When Pb2HgS2I2 [No. 12] is calculated with hybrid DFT (HSE06), the theoretical widest gap near the Fermi level is 2.845 eV and the theoretical gap between filled and empty levels is 2.845 eV.

We ran DFT-PBEsol on a neutral Se-on-Sn antisite defect (Se_Sn) in a sheet of Hf2SnSe6 (cell size N_atoms = 36) and found that its theoretical widest gap near the Fermi level is 0.466 eV and its theoretical gap between filled and empty levels is 0.466 eV.

We ran DFT-PBEsol on Se-site S (S_Se) (next to 2 Hf and 1 Te) in a sheet of HfTeSe4 (1-in-24 replacement) and found that its theoretical widest gap near the Fermi level is 1.101 eV and its theoretical gap between filled and empty levels is 1.101 eV.

When Sc6ZnGeN8 [P-42m] is calculated with DD-RSH-CAM, the theoretical widest gap near the Fermi level is 3.393 eV and the theoretical gap between filled and empty levels is 3.393 eV.

We ran HSE12 on the neutral Se vacancy (V_Se) (site 1 of 5) in a sheet of Zr4SnSe10 (cell size N_atoms = 30) and found that its theoretical widest gap near the Fermi level is 0.987 eV and its theoretical gap between filled and empty levels is 0.107 eV.

We ran hybrid DFT (HSE06) on Si substituting for Zn (6-fold site) in Zn2TiO4 [P4322] (1 in 8) and found that its theoretical widest gap near the Fermi level is 2.034 eV, its theoretical gap between filled and empty levels is 1.299 eV, its net spin moment of the cell is 2 μB and its largest spin moment on one atom is 0.864 μB. Experiment gives undoped Zn2TiO4 (cubic inverse spinel, Fd-3m) an optical gap of 3.44 eV (direct Tauc plot, phase assigned within multiphase powder, diffuse reflectance Tauc plot).

We ran DD-r2SCANH on lead borophosphate [No. 152] and found that its theoretical widest gap near the Fermi level is 7.517 eV and its theoretical gap between filled and empty levels is 7.517 eV.

When CsScTl2Cl6 [No. 146] is calculated with hybrid DFT (HSE06), the theoretical widest gap near the Fermi level is 4.696 eV and the theoretical gap between filled and empty levels is 4.696 eV.

We ran hybrid DFT (HSE06) on indium gallium zinc oxide [No. 160] and found that its theoretical widest gap near the Fermi level is 3.008 eV and its theoretical gap between filled and empty levels is 3.008 eV. In the lab, InGaZnO4 (R-3m) shows a band gap of 3.5 eV (single crystal).

We ran hybrid DFT (HSE06) on neutral interstitial Li (Li_i) in La2ScFeO6 [No. 2] (cell size N_atoms = 30) (remark: not the ground state) and found that its theoretical widest gap near the Fermi level is 1.248 eV, its theoretical gap between filled and empty levels is 0.336 eV, its net spin moment of the cell is 14 μB and its largest spin moment on one atom is 4.138 μB.

We ran WC on YSeF [P-6m2] and found that its theoretical widest gap near the Fermi level is 1.322 eV and its theoretical gap between filled and empty levels is 1.322 eV.

We ran DFT (r2SCAN) on Fr5CuO2Po [No. 123] and found that its theoretical widest gap near the Fermi level is 0.406 eV and its theoretical gap between filled and empty levels is 0.406 eV.

We ran B1WC on SrRu2O6 [No. 162] (remark: doubtful) and found that its theoretical widest gap near the Fermi level is 0.529 eV and its theoretical gap between filled and empty levels is 0.529 eV. Experiment gives SrRu2O6 (P-31m) a band gap of 0.4 eV (single crystal, 10 K, Ru L3 RIXS).

We ran hybrid DFT (HSE06) on a neutral As vacancy (next to 4 Ga) in InGa3P2As2 [Pmm2] (32-atom cell) and found that its theoretical widest gap near the Fermi level is 0.548 eV and its theoretical gap between filled and empty levels is 0.000 eV.

When Sn-site Sb (Sb_Sn) in SrIn2SnO6 [No. 146] (1-in-4 replacement) is calculated with MGGAC, the theoretical widest gap near the Fermi level is 2.178 eV and the theoretical gap between filled and empty levels is 0.000 eV.

When Cu substituting for Mg (4-fold site) in Mg2Ge3O8 [P63mc] (1 in 4) is calculated with DFT-PBEsol, the theoretical widest gap near the Fermi level is 1.798 eV and the theoretical gap between filled and empty levels is 0.000 eV.

We ran DD-PBE0 on Y3SbO7 [No. 63] and found that its theoretical widest gap near the Fermi level is 5.769 eV and its theoretical gap between filled and empty levels is 5.769 eV.

We ran hybrid DFT (HSE06) on Pd2TlSe3 [P-3m1] and found that its theoretical widest gap near the Fermi level is 0.596 eV and its theoretical gap between filled and empty levels is 0.596 eV.

We ran RS-DDH on Au substituting for B in AgBC4N4 [P-43m] (1 in 4) and found that its theoretical widest gap near the Fermi level is 6.775 eV and its theoretical gap between filled and empty levels is 6.775 eV.

We ran DD-RSH-CAM on gamma-TeO2 [P212121] and found that its theoretical widest gap near the Fermi level is 5.140 eV and its theoretical gap between filled and empty levels is 5.140 eV. When TeO2 (α, P41212) is measured, the optical gap is 3.75 eV.

We ran GAM on neutral interstitial H (H_i) in Y2MnNiO6 [No. 12] (cell size N_atoms = 40) and found that its theoretical widest gap near the Fermi level is 0.394 eV and its theoretical gap between filled and empty levels is 0.394 eV. As measured, undoped Y2MnNiO6 (monoclinic B-site ordered double perovskite, P21/c) has a band gap of 1.68 eV (ceramic, UV-visible absorption).

When a neutral O vacancy (site 2 of 6) in MgZnO2 [Pmm2] (32-atom cell) is calculated with hybrid DFT (HSE06), the theoretical widest gap near the Fermi level is 2.960 eV and the theoretical gap between filled and empty levels is 2.960 eV. Experiment gives Mg0.5Zn0.5O (alloy) a band gap of 4.5 eV (film).

When a neutral Sn-on-Si antisite defect (Sn_Si) (site 1 of 3) in Sn2Si3 [No. 119] (cell size N_atoms = 30) is calculated with HISS, the theoretical widest gap near the Fermi level is 0.746 eV and the theoretical gap between filled and empty levels is 0.746 eV.

When Pb substituting for Ba in BaTeS3 [Pnma] (1 in 8) is calculated with hybrid DFT (HSE06), the theoretical widest gap near the Fermi level is 2.727 eV and the theoretical gap between filled and empty levels is 2.727 eV.

When Ge-site Ta (Ta_Ge) in chalcopyrite zinc germanium diarsenide (1-in-8 replacement) is calculated with TASK (remark: doubtful), the theoretical widest gap near the Fermi level is 0.358 eV. In experiments on undoped ZnGeAs2 (chalcopyrite, I-42d), the band gap is 1.15 eV (300 K).

We ran hybrid DFT (HSE06) on Ge-site Si (Si_Ge) in copper cadmium germanium sulfide [No. 121] (1-in-4 replacement) and found that its theoretical widest gap near the Fermi level is 1.797 eV and its theoretical gap between filled and empty levels is 1.797 eV. In the lab, undoped Cu2CdGeS4 (orthorhombic wurtzite-like, Pmn21) shows a band gap of 2.05 eV (quoted from earlier experiment).

When hexagonal lanthanum sesquioxide is calculated with hybrid DFT (HSE06), the theoretical widest gap near the Fermi level is 5.316 eV and the theoretical gap between filled and empty levels is 5.316 eV. Experiment gives it a band gap of 6.0 eV (indirect, approximate).

We ran DFT (LDA) on CuAsSe2 [No. 62] and found that its theoretical widest gap near the Fermi level is 0.390 eV and its theoretical gap between filled and empty levels is 0.390 eV.

We ran HSE06+D3(BJ) on Si-site S (S_Si) in InSiTe3 [No. 162] (1-in-6 replacement) and found that its theoretical widest gap near the Fermi level is 0.301 eV and its theoretical gap between filled and empty levels is 0.301 eV.

We ran hybrid DFT (HSE06) on a neutral S-on-Pb antisite defect (S_Pb) in Pb2Sn2S3Te [No. 2] (cell size N_atoms = 32) and found that its theoretical widest gap near the Fermi level is 0.677 eV and its theoretical gap between filled and empty levels is 0.677 eV.

We ran hybrid DFT (HSE06) on Sc-site Ti (Ti_Sc) in Sc2In2GaN5 [No. 71] (1-in-6 replacement) and found that its theoretical widest gap near the Fermi level is 1.039 eV, its theoretical gap between filled and empty levels is 0.627 eV, its net spin moment of the cell is 1 μB and its largest spin moment on one atom is 0.696 μB.

We ran r2SCAN+D3(BJ) on As substituting for N (site 1 of 3) in N5S5Cl [C2/c] (1 in 20) and found that its theoretical widest gap near the Fermi level is 1.468 eV and its theoretical gap between filled and empty levels is 1.468 eV.